Calculated properties

In4PSb3 (P3m1), -0.8% biaxial strain in the (0001) plane
functional: PET-OMAD-S (machine-learned potential)
ΔE vs. the undeformed cell: 1.189 meV atom⁻¹
avg. in-plane stress (+ = tension): -0.743 GPa

Al2HgCSi (P3m1), at 3 GPa
functional: r2SCAN
density ρ: 5.702 g cm⁻³
average nearest-neighbour interatomic distance: 2.288 Å
avg. NN distance at the Hg site (9 neighbors): 3.220 Å

CsGeBrI2 (P4/mmm)
functional: PBEsol
incompressibility: 23 GPa

TaNbV2O8 (P-1), no spin
functional: r2SCAN
remark: doubtful: it includes the strain energy of another functional's geometry
energy relative to the ferromagnetically initialized configuration: 932.9 meV per V atom

CrWO6 (Pmma)
functional: PBE
ΔHf: -1.77 eV atom⁻¹

CsCl-type ruthenium aluminide, +1% uniaxial strain along [111]
functional: PBE
remark: without LO-TO splitting
maximum zone-center phonon frequency (no LO-TO splitting): 312 cm⁻¹

ScGa2B3N6 (P3m1)
functional: PBE
calculated band gap Eg: 1.40 eV

tin monosulfide, freestanding sheet, +0.75% biaxial strain in its plane
functional: BLYP
ionization potential (IP): 4.22 eV

silicon diselenide (P6222)
functional: LDA
direction-averaged hole mass mh (harmonic mean): 0.777 m_0

magnesium metasilicate ilmenite, +3% biaxial strain in the (0001) plane
functional: PBEsol
mean atomic volume: 9.3 Å³/atom
experimental value: unstrained MgSiO3 (R-3): volume = 8.75 Å³/atom (diffraction)

MoLiC2 (R-3m)
functional: LAK
near-Fermi-level density of states (DOS, window half-width ≈ 0.2 eV): 0.316 states/eV per atom
average electron speed at the Fermi level: 4.712 10⁵ m/s

GdYbAl2O6 (P-3m1)
functional: MACE-MPA-0 (machine-learned potential)
ΔHf: -3.08 eV atom⁻¹

cubic perovskite potassium lead tribromide (Pm-3m)
functional: PBEsol
mean atomic volume: 40.2 Å³/atom

FeZr6Te2 (P-62m)
functional: SevenNet-l3i5 (machine-learned potential)
mean atomic volume: 21.4 Å³/atom

PdTi3Si4 (Pm), +2% biaxial strain in the (001) plane, other dimensions held
functional: PET-MAD-S 1.6 (machine-learned potential)
ΔE vs. the undeformed cell: 11.48 meV atom⁻¹
avg. in-plane stress (+ = tension): 5.936 GPa

SrNa2SiS4 (I-4)
functional: PBEsol
mean atomic volume: 24.5 Å³/atom

Bi2S3 (Pnma), on the lattice of Bi2Se3
functional: SCAN
direction-averaged hole mass mh (harmonic mean): 1.067 m_0

SiGe5N8 (Pm), +1.5% uniaxial strain along [001], other dimensions held
functional: HSE06@PBE
calculated lowest direct bandgap: 3.835 eV

LuTlS2 (R-3m), +2% uniaxial strain along [0001]
functional: PBEsol
mean atomic volume: 24.2 Å³/atom

Co4TiNb (F-43m)
functional: PBEsol
density ρ: 8.738 g cm⁻³
average nearest-neighbour interatomic distance: 2.456 Å
a-axis lattice constant: 6.590 Å
avg. NN distance at the Ti site (16 neighbors): 2.761 Å

Janus MoSSe, on the lattice of GeSSe
functional: rev-vdW-DF2
lowest optical-branch frequency at the BZ center (negative for an imaginary mode): 97.96 cm⁻¹

SiGe3O8 (C2/m)
functional: optB86b-vdW+U
electron band mass: 0.27 m_0

germanium telluride, freestanding sheet
functional: rVV10
electron affinity: 3.53 eV

SnHgSeTe (Ima2), at 3 GPa
functional: PBE
a-axis lattice constant: 7.134 Å
length of lattice vector b: 7.384 Å
lattice constant c: 8.054 Å
density ρ: 8.233 g cm⁻³
average nearest-neighbour interatomic distance: 2.840 Å
distance from selenium to the closest atom in its first coordination shell: 2.740 Å

Sn3MoS8 (R-3m)
functional: AM05
calculated band gap Eg: 0.00 eV

Ti2Hf3N5 (R-3m), -0.8% biaxial strain in the (0001) plane
functional: MACE-MPA-0 (machine-learned potential)
mean atomic volume: 10.8 Å³/atom

GeSi2C3 (C2/m)
functional: PBE
mean atomic volume: 12.4 Å³/atom

Ga5AlN6 (P31m)
functional: RPBE
calculated band gap Eg: 2.22 eV

CoAg2Al3 (P3m1)
functional: EAM (force field)
remark: doubtful: it relaxed to a cell whose proportions differ from the given one's by over 8%; without LO-TO splitting
maximum zone-center phonon frequency (no LO-TO splitting): 300 cm⁻¹

RuB2 (Pmmn), -2.4% uniaxial strain along [100]
functional: r2SCAN
remark: without LO-TO splitting
maximum zone-center phonon frequency (no LO-TO splitting): 851 cm⁻¹

GaS, sheet, on the lattice of GaSe
functional: HSE06
calculated band gap Eg: 2.20 eV

2H-zinc sulfide
functional: CHGNet 0.3.0 (machine-learned potential)
incompressibility: 67 GPa
experimental value: bulk modulus = 76 GPa (single crystal)